AlGaO$_3$ (space group R32), +0.5% (0001) biaxial strain
functional: PET-OMAD-S (machine-learned potential)
strain-induced change in total energy: 0.682 meV per atom
mean in-plane stress σ$_∥$ (positive = tensile): 2.394 GPa

AlAs$_3$Ga$_2$ (space group Cc)
functional: GFN1-xTB (tight binding)
average volume per atom: 23.2 Å^3/atom

ordered Si$_{0.5}$Ge$_{0.5}$ (space group R$\bar{3}$m), -0.5% (0001) biaxial strain
functional: GGA-PBEsol
remark: without LO-TO splitting
highest-frequency Γ mode without LO–TO splitting: 470 cm^-1
experiment: Si0.5Ge0.5 (diamond-type random alloy, Fd-3m): highest zone-centre phonon 490 cm⁻¹ (film, 300 K, Raman scattering)

ordered MgSn$_{0.5}$Ge$_{0.5}$O$_3$ (space group R3)
functional: rigid-ion Morse (force field)
compression modulus: 165 GPa

In$_2$NaSr (space group Fm$\bar{3}$m)
functional: GGA-PBE
calculated E$_g$: 0.00 eV

Al$_2$O$_4$Zn spinel (space group Fd$\bar{3}$m), -1.2% (001) biaxial strain
functional: r2SCAN meta-GGA
calculated E$_g$: 4.85 eV

AsNbSi (space group P4/nmm)
functional: GGA-PBE
lattice parameter a: 3.509 angstrom
c-axis lattice parameter: 7.955 angstrom
crystallographic density D$_x$: 6.643 g/cm^3
mean distance to the closest neighbouring atom: 2.618 angstrom
experiment: a = 3.491, c = 7.899 Å

HfMg$_2$O$_6$Si (space group R3)
functional: SevenNet-0 (machine-learned potential)
c$_{44}$: 69.36 GPa